## In2MgPb4O8 (space group P-1, triclinic)
r²SCAN results
remark: without LO-TO splitting
highest optical phonon frequency at Γ: 572 cm⁻¹

## TmOBr (space group R-3m, rhombohedral)
HSE06 results
remark: 4f levels left out
theoretical direct band gap: 5.22 eV

## RbNaTe (space group P4/nmm)
evGW0 from r2SCAN results
Eg^dir (evGW₀): 4.07 eV

## Bi4Ac3Ra (space group Pm-3m, cubic)
linear response in PBEsol results
electron-phonon coupling constant λ: 0.31

## Na3As (sodium arsenide) (space group P63/mmc, hexagonal)
r2SCAN with independent particles and r2SCAN's gap, where absorption reaches 1 per μm results
E(α = 1 μm⁻¹): 0.77 eV

## Ag4Pt4Sc (space group I4/mmm, tetragonal)
PBE results
ρ: 13.78 g/cc
energy relative to competing phases: 157 meV atom⁻¹
cohesive energy Ec: 4.36 eV/atom
electronic DOS g(EF): 0.36 per eV per atom

## Sn9P8S (space group I4/mmm), (001) surface
PBEsol results
surface energy: 0.5 J m⁻²

## MoTi2Ge (space group Fm-3m, cubic)
r²SCAN results
magnetization M: 0.0 μB per atom

## Ir2CoGa (space group Fm-3m)
r²SCAN results
magnetization M: 0.7 μB per atom

## Ba2FeTaO6 (barium iron tantalate) (space group P4/mmm, tetragonal), transition: Néel
r2SCAN fit to orders, Monte Carlo results
Néel point from a spin-model fit to magnetic orders: 485 K

## Lu2O2S (lutetium oxysulfide) (space group P-3m1, trigonal), temperature: 300, carriers: holes, doping: 19
r²SCAN results
hole deformation potential: 3.7 eV
electronic relative permittivity εel provided to AMSET: 4.9
DC dielectric constant specified in the AMSET settings: 13.6
effective POP energy: 54 meV
longitudinal modulus used as AMSET input: 235 GPa

## tetragonal barium tungstate
HSE06, on the structure from r2SCAN, of the electrons alone, at long wavelengths results
HSE06 refractive index: 1.776
Δn (HSE06): 0.001
experiment: refractive index 1.84